Compound; Symmetry; Case; Theory; Remark; Result; experiment
Al3NPAs; P3m1; +2% biaxial strain in the (0001) plane, other dimensions held; r²SCAN; -; lowest optical phonon at the zone centre (negative if imaginary) 89.09 cm⁻¹; -
SiWO5; Pm; under biaxial strain of +1.5% in the (001) plane; rev-vdW-DF2; -; "energy relative to the unstrained cell 1.928 meV/atom; mean in-plane stress, positive in tension 1.596 GPa"; -
WNi3GeSi3; Pm; -; r²SCAN; -; density of states within about 0.2 eV of the Fermi level 0.407 states/eV per atom; -
Cd2HgTe3; C222; under biaxial strain of +1% in the (001) plane; GGA-PBE; -; "lattice constant a 6.698 Å; lattice constant b 20.09 Å; lattice constant c 6.544 Å; density 6.096 g/cm³; mean distance to the nearest neighbour 2.876 Å; shortest distance from Te to its first shell of neighbours 2.874 Å"; -
Hf2ZrTiO8; C222; -; PBE+SOC; doubtful; hole mass (harmonic mean over directions) 3.066 m_e; -
KAgCl2; P-3m1; -; r²SCAN; -; mean electron effective mass 0.39 m_e; -
Pb2Pd3Ga; R-3m; -; PET-MAD-S 1.6 (machine-learned potential); -; formation energy -0.3 eV/atom; -
ZrNbP; Pnma; under biaxial strain of +1.2% in the (001) plane; PET-MAD-S 1.6 (machine-learned potential); -; volume 17 Å³/atom; unstrained ZrNbP (Pnma): volume = 17.08 Å³/atom (diffraction)
Y2ScGaN4; R3m; -; GGA-PBEsol; -; "elastic constant C13 97.81 GPa; elastic constant C33 360.9 GPa; elastic constant C44 85.33 GPa"; -
GeS; R3m; -; LDA; -; lowest optical phonon at the zone centre (negative if imaginary) 89.74 cm⁻¹; -
In7GaAs8; Pm; -2.25% biaxial strain in the (001) plane; GGA-PBE; -; "energy relative to the unstrained cell 10.18 meV/atom; mean in-plane stress, positive in tension -2.577 GPa"; -
ZnSiO3; Imm2; +1.2% axial strain in the [100] direction; GGA-PBEsol; -; "longest distance from Zn to its first shell of neighbours 2.024 Å; mean transverse strain -0.260 %"; -
InSe; -; 2D sheet, uniaxial ε = +1% along the shortest lattice translation; GGA-PBE; -; "hole mass (harmonic mean over directions) 0.675 m_e; energy relative to the unstrained cell 0.499 meV/atom; uniaxial stress, positive in tension 0.272 N/m"; -
MgCdZn4O6; P2/m; under biaxial strain of -1.6% in the (001) plane; GGA-PBEsol; -; volume 10 Å³/atom; -
Zr3MoN4; Cmmm; under 3 GPa; GGA-PBEsol; -; "longest distance from Zr to its first shell of neighbours 2.236 Å; change in volume -1.026 %"; -
HgZn2SeTe2; P3m1; at 4 GPa; GGA-PBEsol; -; volume 26 Å³/atom; -
MoRh; R-3m; -; GGA-PBEsol; -; "density 11.50 g/cm³; mean distance to the nearest neighbour 2.721 Å; lattice constant a 2.721 Å; lattice constant c 13.43 Å; mean distance from the Rh site to its 12 nearest neighbours 2.728 Å"; -
ordered Zr0.5Ti0.5Ge; R-3m; -0.8% axial strain in the [0001] direction; rev-vdW-DF2; -; volume 19 Å³/atom; -
FeNi2Zn; Pmmm; -; r²SCAN; -; "density of states within about 0.2 eV of the Fermi level 0.543 states/eV per atom; mean Fermi velocity 4.713 10⁵ m/s; spin polarisation near the Fermi level -44.15 %; largest spin moment on one atom 3.240 μB"; -
Ti3Ta2VN6; Amm2; -; PET-OMat-S (machine-learned potential); -; formation energy -1.4 eV/atom; -
ordered Ge0.25Si0.75C; P3m1; +1.5% biaxial strain parallel to (0001), zero out-of-plane strain; GGA-PBEsol; -; "mean distance to the nearest neighbour 1.906 Å; shortest distance from C to its first shell of neighbours 1.883 Å; longest distance from C to its first shell of neighbours 2.000 Å"; -
CrNi6Al; P4/mmm; -; MACE-MPA-0 (machine-learned potential); without LO-TO splitting; highest zone-center phonon frequency 306 cm-1; -
PdNi3Si8; Cmmm; -; SCAN; doubtful: it includes the strain energy of another functional's geometry; formation energy -0.3 eV/atom; -
PbZrO3; I4/m; -; GGA-PBE; -; theoretical smallest direct gap 2.444 eV; -